DFT results

Calculations on CdHg2Zn2Se5 (R3m, rhombohedral) with hybrid DFT (HSE06) yield a V/N of 26.8 A^3/atom. With DFT (PBEsol), we obtain for SrYZn2Ga2 (P-3m1, trigonal) (remark: without LO-TO splitting) a highest-frequency Γ mode without LO–TO splitting of 211 1/cm. With DFT (PBEsol), we obtain for Li3NbS3Te (R3m, rhombohedral) (-1% biaxial strain in the (0001) plane) a lowest zone-centre optic mode frequency (negative when imaginary) of 55.45 1/cm, a mean electronic dielectric constant ε∞ of 3.649, a directionally averaged long-wavelength refractive index of 1.910 and a birefringence (ne − no) of 0.109. Calculations on MnCuGa (P63/mmc, hexagonal) with DFT (r2SCAN) (remark: doubtful) yield a V/N of 13.6 A^3/atom. With DFT (r2SCAN), we obtain for K2PtP2 (Cmcm, orthorhombic) an E_f of -0.66 eV per atom. Calculations on high-pressure clinoenstatite (MgSiO3) (C2/c) (at 2 GPa) with DFT (PBEsol) yield a V/N of 10.0 A^3/atom. Measurements on MgSiO3 (Pbca) at ambient pressure find a volume of 10.41 Å³/atom (diffraction). With Stillinger-Weber (force field), we obtain for Cd4ZnSeTe4 (R3m) (remark: without LO-TO splitting) a highest-frequency Γ mode without LO–TO splitting of 264 1/cm. With DFT (r2SCAN), we obtain for La2NiSn (R3m, rhombohedral) an E_f of -0.46 eV per atom. With DFT (PBEsol), we obtain for CdHg3Te4 (R3m, rhombohedral) a V/N of 34.4 A^3/atom. Calculations on MgIn2ZrN4 (I-42m, tetragonal) with hybrid DFT (HSE06) yield a density ρ of 5.632 g/cc, a ⟨dNN⟩ of 2.098 Å, a lattice parameter along the a axis of 4.921 Å, a unit-cell parameter c of 9.769 Å and an average nearest-neighbor distance at the 4-coordinate Zr site of 2.070 Å. With DFT (LDA), we obtain for In2NAs (P-4m2, tetragonal) a DOS within ~0.2 eV of EF of 0.196 states/eV per atom and an average Fermi velocity of 2.956 10⁵ m/s. With DFT (PBEsol), we obtain for Cd5SSe3Te (R3m, rhombohedral) a modulus of rigidity (Hill average) of 15.05 GPa, an E_Hill of 41.06 GPa, an elastic tensor component C11 of 75.02 GPa, an elastic tensor component C12 of 40.19 GPa, an elastic tensor component C13 of 35.76 GPa and an elastic tensor component C33 of 80.92 GPa.